Computed values

Formula	Space group	System	Theory	Result	observed
C₁₆H₁₂N₈Te₂	P1̄	-	SCAN0	theoretical smallest valence-to-conduction band gap at the same k-point 3.659 eV	-
barium sodium bismuth telluride (BaNaBiTe₃)	P2₁/m	-	PBEsol	theoretical smallest valence-to-conduction band gap at the same k-point 0.283 eV	-
KAlSe2	I-42d	at 6 GPa	evGW@r2SCAN	theoretical smallest valence-to-conduction band gap at the same k-point 4.857 eV	-
tin tungsten oxide (SnWO₅)	C2	-	evGW@r2SCAN	theoretical smallest valence-to-conduction band gap at the same k-point 4.863 eV	-
magnesium beryllium selenide (MgBe₃Se₄)	P4̄3m	-3% (001) biaxial strain	B1WC	theoretical smallest valence-to-conduction band gap at the same k-point 3.305 eV; strain-induced change in total energy 12.53 meV/atom; mean in-plane stress σ∥ (positive = tensile) -3.601 GPa	-
BaCaZr2O6	Amm2	-	HSE06@PBE	theoretical smallest valence-to-conduction band gap at the same k-point 5.647 eV	-
C₂H₉N₄O₄P	Cc	-	mBEEF	theoretical smallest valence-to-conduction band gap at the same k-point 5.530 eV	-
stillwellite-type calcium borophosphate	-	-	HSE06	theoretical smallest valence-to-conduction band gap at the same k-point 7.401 eV; median energy of optical excitations 15.12 eV	-
tetradymite (Bi₂Te₂S)	R3̄m	[11̄00], [0001] shear strain component = +6.75%	HSE06+D3	theoretical smallest valence-to-conduction band gap at the same k-point 0.680 eV; strain-induced change in total energy 4.335 meV/atom; shear stress τ 0.492 GPa	unstrained Bi2Te2S (R-3m): band gap 0.22 eV (polycrystal, from the Seebeck coefficient against temperature)
C5H9NO6S	P-1	+1.5% uniaxial strain along [001]	DD-r2SCANH	theoretical smallest valence-to-conduction band gap at the same k-point 6.974 eV	-
bismuth oxyfluoride	R3̄m	at p = 6 GPa	HSE06	theoretical smallest valence-to-conduction band gap at the same k-point 4.488 eV	BiOF (P4/nmm) at ambient pressure: band gap 3.64 eV (optical gap)
ordered Zn₀.₇₅Hg₀.₂₅S₀.₇₅Te₀.₁₂₅Se₀.₁₂₅	Imm2	+1.6% (001) biaxial strain	revPBE0	theoretical smallest valence-to-conduction band gap at the same k-point 2.418 eV	-
In3Ga3PAs5	R3	+0.5% uniaxial strain along [0001]	r2SCAN0	theoretical smallest valence-to-conduction band gap at the same k-point 1.387 eV	-
PtSTe	F4̄3m	-	HSE06	theoretical smallest valence-to-conduction band gap at the same k-point 1.438 eV; Voigt–Reuss–Hill shear modulus 26.16 GPa; VRH Young's modulus 67.01 GPa; elastic constant C11 75.57 GPa; elastic constant C12 38.67 GPa; elastic constant C44 33.05 GPa	-
CsGeO₆Cl	P312	ε_[112̄0] = -1.6%, uniaxial	r2SCAN	theoretical smallest valence-to-conduction band gap at the same k-point 2.603 eV	-
ordered Cd₀.₇₅Zn₀.₂₅S₀.₅Te₀.₅	R3m	+1% (0001) biaxial strain	HSE06	theoretical smallest valence-to-conduction band gap at the same k-point 0.997 eV; strain-induced change in total energy 1.613 meV/atom; mean in-plane stress σ∥ (positive = tensile) 0.892 GPa	-